Computed values

ScMnCuPt [F-43m, cubic] was studied in rMS-RPBEl, where its D(E) averaged from about 0.2 eV below to about 0.2 eV above EF equals 0.553 states/eV per atom, its average electron speed at the Fermi level equals 5.964 10⁵ m/s, its spin polarisation in the vicinity of the Fermi level equals -9.17 % and its largest atomic spin magnetic moment equals 4.066 μ_B.
Within r2SCAN, NaAuGeSe₂ [P2/c, monoclinic] is found to have a mean distance between the germanium site and the 6 closest atoms of 3.068 angstrom.
Be2Zn2TeSe3 [C2] was studied in PBEsol+D3, where its electron band mass equals 0.18 mₑ.
TaNi₃Al₂ [P4/mmm, tetragonal] (keeping the TaIr₃Al₂ lattice) was studied in optPBE-vdW, where its D(E) averaged from about 0.2 eV below to about 0.2 eV above EF equals 0.844 states/eV per atom.
HfZrNiS4 [Cm] (+2% biaxial strain in the (001) plane) was studied in r2SCAN (remark: without LO-TO splitting), where its highest-frequency Γ mode without LO–TO splitting equals 370 cm⁻¹.
AlN [Fm-3m] was studied in PBEsol+D3, where its computed E_gap equals 4.6 eV. Experiment gives AlN (2H, P63mc) a band gap of 6.2 eV (300 K).
BaCaS2 [R-3m] was studied in PBEsol (remark: without LO-TO splitting), where its highest-frequency Γ mode without LO–TO splitting equals 244 cm⁻¹.
Within PBEsol, Mg4HfGe3O12 [P-1] is found to have an E_f of -2.4 eV/atom.
Within r2SCAN+rVV10, Rb₂MnGeS₄ [I-42m, tetragonal] (keeping the Rb₂MnSnS₄ lattice) is found to have a largest atomic spin magnetic moment of 4.469 μ_B.
Within optB86b-vdW+U, chalcostibite CuSbS₂ [Pnma, orthorhombic] is found to have a computed E_gap of 1.0 eV. Experiment gives it an optical gap of 1.4 eV (taken as an indirect edge, at an unstated temperature, by diffuse reflectance, on a powder).
SrLa2Se2F4 [I4/mmm] was studied in r2SCAN, where its electron band mass equals 0.55 mₑ.
Within OFR2, ScAu₂Sb [P4/mmm, tetragonal] is found to have a computed E_gap of 0.0 eV.
Within HSE06, YGaAl2N4 [Pmm2] (+3.6% uniaxial strain along [010], other dimensions held) is found to have a lowest optical phonon frequency at Γ (imaginary shown as negative) of 132.5 cm⁻¹.
Mg3SrO4 [Cmmm] was studied in HSE06, where its cell volume per atom equals 11 Å³ per atom.
Within r2SCAN, SnSiGe2 [P3m1] (at 6 GPa) is found to have a relative volume change of -7.376 %.
Within PBEsol, In₂AlP₂As [Cm, monoclinic] is found to have a polycrystalline longitudinal elastic wave velocity vl of 5.065 km s⁻¹, a polycrystalline shear wave velocity of 2.768 km s⁻¹ and a θD from elastic constants of 316.9 K.